formula & space group & case & observed & theory & volume [A^3/atom] \\
\hline
WSi & P4/nmm, no. 129 & - & - & OFR2 & 14 \\
B19 AuTi & - & -1% (100) biaxial strain & unstrained AuTi (Pm-3m): volume 17.23 Å³/atom (diffraction) & HSE06 & 17 \\